Measurements on Bi2O2S (Pnnm) find a = 3.874 Å (X-ray diffraction, on the paper's own axes). According to HSE06 hybrid DFT, Bi2O2S (Pnnm) (uniaxial strain ε = -0.5% along [001]) has a lattice constant a of 3.920 Å, a lattice constant b of 11.94 Å, a lattice constant c of 3.816 Å, a density of 8.966 g/cm³, a mean distance to the nearest neighbour of 2.352 Å and a shortest distance from S to its first shell of neighbours of 2.982 Å.
At the PET-OMat-S (machine-learned potential) level, GaMo6Ti (Amm2) shows a shear modulus (Hill average) of 76.75 GPa, a Young's modulus (Hill average) of 204.2 GPa, a Poisson's ratio (Hill average) of 0.330, a longitudinal speed of sound in a polycrystal of 5.750 km/s, a transverse speed of sound in a polycrystal of 2.896 km/s and an elastic Debye temperature of 385.9 K.